- HInS (No. 187), using the LaSH cell parameters: WC density of states within about 0.2 eV of the Fermi energy 0.461 states/eV per atom, average band velocity magnitude at E$_F$ 4.792 10⁵ m/s
- AgCNS (No. 160), +1.5% strain along the [1$\bar{1}$00] axis, no transverse cell relaxation: DFT-r2SCAN mean nearest-neighbour (NN) spacing 1.547 Å, d$_{min}$(S–first shell) 1.657 Å, d$_{max}$ from S to its first coordination shell 1.657 Å
- FeNi$_2$Pt (No. 123): DFT-PBEsol total magnetic moment per atom 1.19 Bohr magnetons per atom
- B2 MgSc (No. 221): DFT-PBEsol volume 22.6 A^3/atom
- C$_4$Nb$_2$TaTi (No. 25): optB88-vdW volume 11.1 A^3/atom
- Ge$_2$NiPd$_2$Ru (No. 115), +1.5% axial strain in the [001] direction: PET-OMat-S (machine-learned potential) (remark: without LO-TO splitting) ω$_{max}$(Γ) 269 cm-1
- PtRh3 (Cmmm): PET-OMAD-S (machine-learned potential) polycrystalline shear modulus in the Voigt-Reuss-Hill approximation 159.4 GPa, VRH Young's modulus 405.9 GPa, isotropic Poisson ratio (VRH) 0.273, longitudinal acoustic velocity (polycrystalline average) 5.815 km s⁻¹, v$_t$ (polycrystal) 3.248 km s⁻¹, θ$_D$ from the mean sound velocity 448.3 K
- wurtzite BAs (P63mc): DFT-PBEsol volume 13.5 A^3/atom; vs measured: BAs (F-43m): volume 13.63 Å³/atom (diffraction)